Formula, Symmetry, Case, expt., Theory, Average volume per atom [Å^3/atom]
GaPN2O, Cm, -3% biaxial strain in the (001) plane, -, SevenNet-0 (machine-learned potential), 11.7
strontium nitride chloride, R-3m, ε_biax = -2% in the (0001) plane, unstrained Sr2NCl (R-3m): volume = 22.81 Å³/atom (diffraction), DFT (PBEsol), 21.8
Ag-Cu-Sn compound Ag3Cu3Sn2, Pmm2, -, -, DFT (PBE), 17.2
ordered Ge0.5Si0.5O2, P21, uniaxial [100] strain of +3%, -, DFT (PBE), 15.9
rutile germanium dioxide, -, at 10 gigapascals, GeO2 (P42/mnm) at ambient pressure: volume = 9.21 Å³/atom (diffraction), PET-OMat-S (machine-learned potential), 9.3
ordered CdS0.6Se0.4, R3m, uniaxial [0001] strain of +0.75%, -, DFT (PBEsol), 26.2
cubic PbTiO3, Pm-3m, -, PbTiO3 (P4mm): volume = 12.63 Å³/atom (diffraction), rSCAN, 12.2
zirconium monosulfide, P4/nmm, ε_biax = -2.25% in the (001) plane, unstrained ZrS (P4/nmm): volume = 19.88 Å³/atom (diffraction), revPBE, 17.9
S2Se2TaW, P3m1, ε_biax = -1.5% in the (0001) plane, -, PBE+D3(BJ), 18.8
MgZrInC (magnesium zirconium indium carbide), P-6m2, -, -, DFT (r2SCAN), 18.4
ordered Cd0.5Mg0.5GeO3, R3, -, -, MACE-MPA-0 (machine-learned potential), 10.9
SSeSn, Imma, -, -, PET-OMat-S (machine-learned potential), 26.0